We ran DFT (r2SCAN) on Al4SiC4 in P6_3mc (ε_biax = -2% in the (0001) plane) and found that its theoretical minimum direct band gap is 2.142 eV. In the lab, unstrained Al4SiC4 (hexagonal wurtzite-type Al4SiC4, P63mc) shows a smallest direct gap of 3.2 eV (phase modulated spectroscopic ellipsometry).

When Zn4Cd6SeSTe8 in P1 (ε_biax = +1% in the (001) plane) is calculated with PBEsol+D3, the theoretical minimum direct band gap is 0.748 eV.

When C2H4Sb4 in Cc (at 3 GPa) is calculated with revM06, the theoretical minimum direct band gap is 2.184 eV.

We ran r2SCANh on Ag2Mo2O7 in P-1 (+2% biaxial strain in the (100) plane) and found that its theoretical minimum direct band gap is 3.161 eV. In experiments on unstrained Ag2Mo2O7 (P-1), the smallest direct gap is 2.71 eV (diffuse reflectance).

When Ca4SeTe3 in Cmmm is calculated with DSH, the theoretical minimum direct band gap is 2.618 eV.

We ran PBE0+SOC on BaCaTi2O6 in Pmm2 (+2.4% biaxial strain in the (100) plane, other dimensions held) and found that its theoretical minimum direct band gap is 5.102 eV.

When KAg2AuS2 in C2/c is calculated with DFT-PBEsol, the theoretical minimum direct band gap is 1.366 eV.

We ran DFT (r2SCAN) on MgPb3SnSe5 in R3m and found that its theoretical minimum direct band gap is 0.509 eV.

When WMo2Se2Te4 in P3m1 is calculated with hybrid DFT (HSE06), the theoretical minimum direct band gap is 0.917 eV.

We ran B3LYP on RuAsSe in P2_1 (ε_biax = +2% in the (001) plane) and found that its theoretical minimum direct band gap is 2.316 eV.

We ran SOGGA11 on Cd3Hg2S3Te2 in I-4m2 (+2.4% strain along the [001] axis, no transverse cell relaxation) and found that its theoretical minimum direct band gap is 0.722 eV.

When Rb2PbF2I4 in I4/mmm (on the lattice of Cs2PbF2I4) is calculated with r2SCANh, the theoretical minimum direct band gap is 1.260 eV.

When Ag2Cu2TiS4 in I-42m is calculated with hybrid DFT (HSE06), the theoretical minimum direct band gap is 2.845 eV.

When MgHgZn2Te4 in Amm2 (+2% biaxial strain in the (010) plane) is calculated with MN12-SX, the theoretical minimum direct band gap is 1.149 eV.

We ran hybrid DFT (HSE06) on Cd3HgZn4S8 in R3m and found that its theoretical minimum direct band gap is 1.801 eV.

We ran hybrid DFT (HSE06) on β-AgGaO2 (ε_biax = -1% in the (100) plane) and found that its theoretical minimum direct band gap is 1.915 eV and its median photon energy hν for optical transitions is 8.950 eV. As measured, unstrained AgGaO2 (Pna21) has a band gap of 2.19 eV (powder).

We ran DFT (r2SCAN) on zinc-blende BeS in F-43m (ε_biax = +1.5% in the (111) plane) and found that its theoretical minimum direct band gap is 6.072 eV.

When Sn3MgO4 in Amm2 is calculated with DD-r2SCANH, the theoretical minimum direct band gap is 3.416 eV.

We ran DFT (r2SCAN) on C2Cl4N3As in Cmcm and found that its theoretical minimum direct band gap is 3.304 eV.

We ran HSE03 on Sn2As2Se5 in P-3m1 ([1-100]–[0001] shear strain: +4.5%) and found that its theoretical minimum direct band gap is 0.527 eV.

When BaCaCdP2 in Cmc2_1 is calculated with hybrid DFT (HSE06), the theoretical minimum direct band gap is 1.761 eV and the direction-averaged hole mass m_h (harmonic mean) is 0.329 m₀.

We ran DFT (LDA) on Rn in P63/mmc and found that its theoretical minimum direct band gap is 4.367 eV.

When InAl3Sb2As2 in R3m (ε_biax = -1.5% in the (0001) plane) is calculated with hybrid DFT (HSE06), the theoretical minimum direct band gap is 0.367 eV, the E(ε) − E(0) is 4.940 meV per atom and the half-trace of the in-plane stress tensor (compression negative) is -2.027 GPa.

We ran B3LYP on InAl3As3Bi in Amm2 and found that its theoretical minimum direct band gap is 1.209 eV.